{"formula": "orthorhombic SnSe", "sg": "Pnma", "case": "two-dimensional crystal, 2-layer slab", "xc": "LDA", "electron affinity [eV]": 3.79, "lab value": "SnSe (orthorhombic (GeS-type, Pnma)): electron affinity = 4.03 eV ((100) face, photoemission plus optical absorption)"}
{"formula": "Lu2Si3N4O3", "sg": "P-42_1m", "case": "(100) surface plane, 11.4 Å thin film", "xc": "PBE", "electron affinity [eV]": 3.29}
{"formula": "TiCoNi2Si2", "sg": "Pmc2_1", "case": "(010) surface plane, 13.7 Å thin film", "xc": "LDA", "surface energy [J/m2]": 2.65}
{"formula": "Cs2ClBr", "sg": "P4/mmm", "case": "neutral Cl_Br center, 32-atom host supercell, chemical potentials taken from the elemental phases", "xc": "PET-OMat-S (machine-learned potential)", "defect formation energy [eV]": -0.41}